Simulation summary

| Compound | Symmetry | System | Method | Remark | Result | experiment |
|---|---|---|---|---|---|---|
| CrFePd2P2 | No. 189 | - | PBE | - | magnetic moment per atom 0.85 μB per atom | - |
| EuOs2C2 | No. 70 | - | PBE+U | - | largest local magnetic moment (spin contribution) 6.710 μ_B | - |
| PbB2SnO6 | No. 148 | - | PBEsol | - | electron effective mass m* 0.52 m0 | - |
| half-Heusler MnPdSb | F-43m | - | PBEsol | - | volume per atom 19.8 Å3/atom | volume = 20.16 Å³/atom (diffraction) |
| CdCu5O6 | No. 8 | - | PBE | doubtful | volume per atom 12.3 Å3/atom | - |
| V6FeAu | Pm-3 | +3.6% shear strain between [110] and [001] | SCAN | - | DOS near E_F (about ±0.2 eV) 0.960 states/eV per atom; elastic strain energy 3.807 meV/atom; stress in shear 2.862 GPa | - |
| In3AsSb2 | No. 44 | - | revPBE | - | volume per atom 35.2 Å3/atom | - |
| YSc2InN4 | No. 119 | -1% uniaxial deformation along [110] | PBEsol | doubtful | average high-frequency dielectric constant 10.73; static refractive index n(0) averaged over directions 3.275 | - |